Calculated properties

C4H14Cl2N2S2Te (space group P-1) by r2SCAN+rVV10 → average volume per atom 11.9 Å³ per atom; vs experiment: volume = 12.28 Å³/atom (183 K, diffraction)
PaLa2Na3Se6 (space group C2/m) by r2SCAN+rVV10 → average volume per atom 27.3 Å³ per atom